Crystal & Space group & Case & Functional & Remark & Calculated bandgap [eV] & observed \\
\hline
SnSiO4 & P-421m & -0.75% biaxial strain in the (001) plane & HSE06@PBE & - & 3.65 & - \\
CsGa7 & R-3m & +2% axial strain in the [0001] direction & r2SCAN+D3(BJ) & - & 0.00 & - \\
Ca2WMoO8 & C2 & - & PBE & - & 3.24 & - \\
CaO8Pt3Sr & R3m & - & PBEsol & doubtful: the k-points may have missed a band edge, or a crossing of bands & 0.70 & - \\
bcc vanadium & - & biaxial ε∥ = +0.5%, (110) plane & PBEsol & - & 0.00 & unstrained V (Im-3m): band gap = 0 eV (a metal, no gap) \\
Ti2VIr3 & P3m1 & at 6 GPa & WC & - & 0.00 & - \\
Os6Al2C & P4/mmm & on the lattice of Fe6Al2C & PBE & - & 0.00 & - \\
Ga2SeTe & - & two-dimensional crystal & HSE06@PBE & - & 1.94 & - \\
LiOH & P4/nmm & +1% biaxial strain in the (001) plane & GW (G0W0@PBE) & - & 7.45 & - \\
O8Sn3Ti & I-42m & - & B3LYP & - & 3.41 & - \\
InN3ScY & P3m1 & - & PBEsol & - & 1.12 & - \\
TaNbP2 & C2 & +0.5% biaxial strain in the (010) plane & PBE & - & 0.00 & - \\